Simulation summary

HSE06+BSE predicts that MgY2O4 (Cmce) has a binding energy of the lowest direct exciton of 0.566 eV and a refractive index at 589 nm with excitons of 2.006. WC predicts that cubic CaSiO3 perovskite (Pm-3m) (-4.5% uniaxial strain along [001], other dimensions held) has a mean electron effective mass of 0.44 electron masses. LDA predicts that C16H12O2S9 (P-1) (remark: doubtful: it includes the strain energy of another functional's geometry) has a formation energy of -0.06 eV per atom. PBEsol predicts that Fe2YO (Imma) (remark: doubtful) has a lattice constant b of 6.936 Å. r2SCAN predicts that La2YIn3S6 (C2/m) has a bulk modulus of 43 GPa. HSE06 predicts that MgZrPd (P-62m) has a density of states within about 0.2 eV of the Fermi level of 0.673 states/eV per atom, a shear modulus (Hill average) of 24.23 GPa, a Young's modulus (Hill average) of 67.65 GPa, an elastic constant C11 of 136.1 GPa, an elastic constant C12 of 92.88 GPa and an elastic constant C13 of 99.91 GPa. SCAN+rVV10 gives Sc3Ga2N5 (I-4m2) (-2.4% biaxial strain in the (001) plane) a mean electron effective mass of 0.89 electron masses. HSE06 gives BaSrCa2Se8 (P422) a calculated band gap of 1.50 eV. r2SCAN-L gives PdNi4Cu4In3 (P3m1) (at 9 GPa) a density of states within about 0.4 eV of the Fermi level of 0.497 states/eV per atom. rVV10 predicts that C7H7BrO4 (P-1) has a volume of 10.5 Å³ per atom. In the lab, S (Fddd) at ambient pressure shows a volume of 25.78 Å³/atom (diffraction). MACE-MPA-0+D3(BJ) (machine-learned potential) predicts that S (P21/c) (at 1.5 GPa) has a volume of 23.7 Å³ per atom. LDA gives FePtCu2 (I-4m2) a lowest optical phonon at the zone centre (negative if imaginary) of 151.6 cm⁻¹.